Computed values

TiCrC$_{2}$ (P6$_{3}$/mmc) | DFT-r2SCAN | bulk modulus: 258 GPa
Zn$_{5}$Se$_{4}$S (I$\bar{4}$) | evGW0 | calculated band gap: 3.08 eV [observed: ZnS0.2Se0.8 (P63mc): band gap = 2.84 eV (nanostructure, UV-vis absorption edge)]